Simulation summary

crystal, space group, case, experiment, functional, remark, result
Ca (calcium), No. 225, at 8 GPa, -, PBEsol+D3(BJ), -, elastic constant C44 28.05 GPa
Pt (platinum), No. 225, -, volume 15.09 Å³/atom (diffraction), DFT-LDA, -, volume 14.7 Å³/atom
WMoSSe3, P3m1, +4.5% shear strain between [1-100] and [11-20], -, GFN1-xTB (tight binding), doubtful, electron effective mass 0.93 m_e
LiCdC12, No. 191, -, -, DFT (PBE), doubtful: it relaxed to a cell whose proportions differ from the given one's by over 8%, density of states within about 0.4 eV of the Fermi level 0.136 states/eV per atom
beta-brass (CuZn), -, -, volume 12.77 Å³/atom (diffraction), DFT (PBEsol), -, volume 12.4 Å³/atom
KAlF4, I-4m2, +4.5% shear strain between [100] and [001], -, HSE06+D3(BJ)-ATM, -, theoretical smallest direct gap 8.620 eV
Ta2Nb2WP5, No. 166, -, -, PET-OMat-S (machine-learned potential), -, lowest optical phonon at the zone centre (negative if imaginary) -35.88 cm⁻¹
Ga3AlP3As, Cm, +3% uniaxial strain along [010], -, GFN1-xTB (tight binding), -, "energy relative to the unstrained cell 5.686 meV/atom; uniaxial stress, positive in tension 2.671 GPa"
InGa4N5, No. 160, biaxially strained by +1.5% in the (0001) plane, -, GFN1-xTB (tight binding), -, "energy relative to the unstrained cell 3.582 meV/atom; mean in-plane stress, positive in tension 2.713 GPa"
WSe3, P-421m, -0.8% biaxial strain in the (001) plane, -, hybrid DFT (HSE06), -, theoretical smallest direct gap 0.982 eV
Zn5SSe4, No. 160, -, -, DFT (PBEsol), -, lattice constant a 3.942 Å; lattice constant c 48.29 Å; density 5.174 g/cm³; mean distance to the nearest neighbour 2.399 Å; shortest distance from S to its first shell of neighbours 2.319 Å; longest distance from S to its first shell of neighbours 2.376 Å
Nb6Co16Si7, Fm-3m, -, -, DFT (PBE), -, largest spin moment on one atom 0.000 μB
Al4PAsSb2, No. 8, -, -, PBE+D3(BJ), -, hole mass (harmonic mean over directions) 0.222 m_e
In4GaAlN6, No. 8, -, -, DFT (PBEsol), -, volume 13.7 Å³/atom
LaBiAl2O6, R32, -, -, SevenNet-0+D3(BJ) (machine-learned potential), -, volume 10.8 Å³/atom
NbS2 (niobium disulphide), -, "2D sheet, in-plane εxx = εyy = +2%", -, DFT (PBEsol), -, theoretical band gap 0.00 eV
Li3SbO4 (lithium orthoantimonate), No. 139, biaxially strained by +1.6% in the (001) plane, -, DFT (PBEsol), doubtful, birefringence (extraordinary less ordinary index) -0.064
InCuS2, No. 156, using the ScCuS2 cell parameters, -, DFT (PBEsol), -, mean distance to the nearest neighbour 2.272 Å; mean distance from the In site to its 6 nearest neighbours 2.601 Å
rock-salt aluminum antimonide, -, -, AlSb (F-43m): highest zone-centre phonon 319 cm⁻¹ (infrared reststrahlen reflectivity), DFT (PBEsol), without LO-TO splitting, highest zone-center phonon 181 cm-1
8H-zinc sulphide, No. 186, -, band gap 3.83 eV (8H), DFT (PBEsol), -, theoretical smallest direct gap 1.907 eV
Sn3SiO8, No. 10, at 5 GPa, -, DFT (r2SCAN), -, lattice constant a 4.559 Å; lattice constant b 3.078 Å; lattice constant c 9.223 Å; density 6.574 g/cm³; mean distance to the nearest neighbour 1.928 Å; shortest distance from Si to its first shell of neighbours 1.721 Å
InGaN2, No. 156, -, -, BLYP, -, formation energy -0.20 eV/atom
BaSnO2, No. 99, -, -, PBE0@PBE, -, theoretical smallest direct gap 2.480 eV
GeSb2S4, No. 166, -, -, DFT-LDA, -, density of states within about 0.2 eV of the Fermi level 0.386 states/eV per atom